Calculated properties

[r2SCAN meta-GGA] PbPdS2 [Imma]: volume = 22.4 Å³ per atom
[r2SCAN meta-GGA] trigonal HfZrTiN3 [No. 164], P-3m1 site ordering, fraction of unlike pairs = 0% (remark: doubtful: it includes the strain energy of another functional's geometry): formation energy = -1.95 eV per atom
[DFT (PBEsol)] rhombohedral ordered Sc0.6Al0.4N [No. 166], [0001] axis strained uniaxially by -1.5% (remark: doubtful: the gap is so narrow that the bands may be crossed or inverted): theoretical smallest direct gap = 1.260 eV
[vdW-DF2] CaCu5-type LaCu5 [No. 191]: density of states within about 0.2 eV of the Fermi level = 0.702 states/eV per atom
[DFT (PBE)] trigonal ordered W0.375Mo0.625N [No. 164], -3% isotropic strain within the (0001) plane: density of states within about 0.4 eV of the Fermi level = 0.381 states/eV per atom
[HSE06 hybrid DFT] GeBiSbTe4, nanosheet: theoretical smallest direct gap = 0.802 eV
[DFT (PBE)] rhombohedral ordered Mg0.2Cd0.8O [No. 160]: volume = 16.1 Å³ per atom
[DFT (PBE)] rhombohedral Sr2BN2Cl [No. 166]: mean electron effective mass = 0.42 electron masses
[HSE06@PBE] Cd2ZnS3 [I-4m2], +3% biaxial strain in the (001) plane: theoretical band gap = 2.11 eV
[HSE06@PBE] NaHZnP2O7 [P-1]: theoretical smallest direct gap = 6.505 eV
[r2SCAN meta-GGA] β-NiAl, P = 8 GPa: lattice constant a = 2.822 Å, density = 6.328 g/cm³, mean distance to the nearest neighbour = 2.444 Å, shortest distance from Ni to its first shell of neighbours = 2.444 Å, longest distance from Ni to its first shell of neighbours = 2.444 Å, change in volume = -4.050 % [expt.: NiAl (B2, Pm-3m) at ambient pressure: density 5.9 g/cm³ (approximate); NiAl (Pm-3m) at ambient pressure: a = 2.887 Å (298 K)]
[PET-OMat-S (machine-learned potential)] trigonal In2GaNSb2 [No. 156]: shear modulus (Hill average) = 16.96 GPa, Young's modulus (Hill average) = 45.30 GPa, elastic constant C11 = 64.55 GPa, elastic constant C12 = 35.35 GPa, elastic constant C13 = 30.23 GPa, elastic constant C33 = 95.12 GPa
[rev-vdW-DF2] orthorhombic GaB3N3P [No. 25], P = 4 GPa (remark: doubtful): mean electron effective mass = 0.52 electron masses
[DFT (PBEsol)] cubic LiPb2ReO6 [No. 225]: mean electron effective mass = 0.67 electron masses
[PET-OMAD-S (machine-learned potential)] rhombohedral CaSnO3 [No. 148], [0001] axis strained uniaxially by +0.5%: volume = 13.4 Å³ per atom [expt.: unstrained CaSnO3 (R-3): volume 13.29 Å³/atom (diffraction)]
[PET-OMat-S+D3(BJ) (machine-learned potential)] trigonal VSnS4 [No. 156], biaxially strained by -2.25% in the (0001) plane, cell otherwise fixed: energy relative to the unstrained cell = 9.586 meV/atom, mean in-plane stress, positive in tension = -3.551 GPa